DFT results

We ran GGA-PBEsol on MgH2 [Pnma] and found that its computed smallest direct gap is 3.210 eV.
When SnBaK2O4 [C2/m, #12] ((100) biaxial strain, ε = +1.2%) is calculated with GGA-PBEsol, the computed smallest direct gap is 1.718 eV.
When SnGe9 [Imm2, #44] (at 6 GPa) is calculated with GGA-PBEsol, the longest distance from Sn to its first shell of neighbours is 2.565 Å and the change in volume is -7.480 %.
We ran GGA-PBEsol on Si3Ge3N8 [R3, #146] and found that its computed smallest direct gap is 3.113 eV.
We ran GGA-PBEsol on PbCsI2Br perovskite [P4/mmm, #123] and found that its volume is 46.1 Å³ per atom. Experimentally, PbCsI2Br (P21/m) has a volume of 48.16 Å³/atom (295 K, diffraction).
We ran DFT-LDA on CdZnO2 [R-3m] and found that its energy relative to the Pmc21 structure is -20.21 meV/atom.
We ran HSE06@PBE on AlGa2As3 [P3m1, #156] and found that its computed band gap is 1.73 eV.
When WC-type tungsten mononitride is calculated with GGA-PBEsol, the density of states within about 0.2 eV of the Fermi level is 0.492 states/eV per atom, the mean Fermi velocity is 7.332 10⁵ m/s, the shear modulus (Hill average) is 180.8 GPa, the Young's modulus (Hill average) is 472.5 GPa, the energy relative to the wurtzite structure is -66.98 meV/atom and the Poisson's ratio (Hill average) is 0.306. Measurements on WN (phase not stated) find a Young's modulus of 390 GPa (single crystal).
When Ca4NaAsO3 [P-6m2, #187] is calculated with MACE-MPA-0 (machine-learned potential), the volume is 23.4 Å³ per atom.
When Sn2SiGe3 [Imm2] (-0.5% biaxial strain in the (001) plane) is calculated with GGA-PBEsol, the longest distance from Ge to its first shell of neighbours is 2.620 Å and the strain normal to the (001) plane is 0.427 %.
We ran WC on Pd3Fe2Mn [P4/mmm, #123] and found that its computed band gap is 0.00 eV.
When LuRbSe2 [R-3m, #166] (sheared by +2.25% between the [11-20] and [1-100] axes) is calculated with PW91, the computed band gap is 1.93 eV.
When YLaMgO4 [I4mm, #107] (at 2 GPa) is calculated with WC, the computed band gap is 2.68 eV.
We ran GGA-PBE on GaB3P4 [P-43m, #215] and found that its elastic constant C44 is 126.2 GPa, its Poisson's ratio (Hill average) is 0.171, its Vickers hardness (empirical estimate) is 16.69 GPa, its longitudinal speed of sound in a polycrystal is 9.051 km/s, its transverse speed of sound in a polycrystal is 5.702 km/s and its elastic Debye temperature is 778.9 K.
We ran PBE+D3(BJ) on MoW3Se2Te6 [Pm, #6] and found that its density of states within about 0.4 eV of the Fermi level is 0.291 states/eV per atom.
We ran r²SCAN on Al2Ni [P-3m1, #164] ((0001) biaxial strain, ε = +0.5%) and found that its lowest optical phonon at the zone centre (negative if imaginary) is 175.9 cm⁻¹.
When Y2Sr2CP2 [P-6m2, #187] (ε_[1-100] = -1.5%, uniaxial) is calculated with r²SCAN, the density of states within about 0.2 eV of the Fermi level is 0.133 states/eV per atom.
When TaPb2YO6 [Pmm2, #25] is calculated with GGA-PBE (remark: without LO-TO splitting), the top optical phonon is 802 cm⁻¹.
We ran DFT-LDA on InLiO [P4222] (at 8 GPa) and found that its computed band gap is 0.00 eV.
When TaHfSi2O8 [C2/m, #12] ((100) biaxial strain, ε = -0.75%) is calculated with r2SCAN+D3(BJ), the energy relative to the unstrained cell is 1.666 meV/atom and the mean in-plane stress, positive in tension is -2.904 GPa.
When Ti6HfC7 [R-3m, #166] is calculated with r²SCAN, the density of states within about 0.4 eV of the Fermi level is 0.140 states/eV per atom.
When VS2 [Pnnm] is calculated with GGA-PBEsol, the volume is 15.5 Å³ per atom.
When Al2BiLaO6 [P-3m1, #164] is calculated with PBEsol0, the computed smallest direct gap is 4.333 eV.
We ran PET-OMat-S (machine-learned potential) on HgPbSeTe [Pmm2, #25] and found that its lowest optical phonon at the zone centre (negative if imaginary) is 20.86 cm⁻¹.
When GaBiO3 [P6_3/mmc, #194] is calculated with vdW-DF2, the energy of formation is -1.52 eV per atom.
We ran LDA (VWN) on Pt5Pd4Fe2Mn [Pmm2, #25] and found that its net moment is 1.07 μB per atom.
When wurtz-stannite SnCdLi2S4 is calculated with r²SCAN, the hole mass (harmonic mean over directions) is 0.711 m_e.
When μ-Co6Nb7 (+1% strain along [0001], no Poisson relaxation) is calculated with GGA-PBEsol, the density of states within about 0.4 eV of the Fermi level is 1.091 states/eV per atom, the energy relative to the unstrained cell is 1.416 meV/atom and the uniaxial stress, positive in tension is 3.728 GPa.
We ran DFT-LDA on a 2D sheet of MoSnS2Se2 and found that its work function is 5.60 eV.
When VW2N3 [Pmn2_1, #31] is calculated with PET-OMat-S (machine-learned potential), the energy of formation is -0.62 eV per atom.
When InNi2As [Pmn2_1, #31] is calculated with GGA-PBE, the energy of formation is -0.24 eV per atom.
When InTe [Fm-3m] (at 4 GPa) is calculated with GGA-PBEsol (remark: without LO-TO splitting), the top optical phonon is 110 cm⁻¹.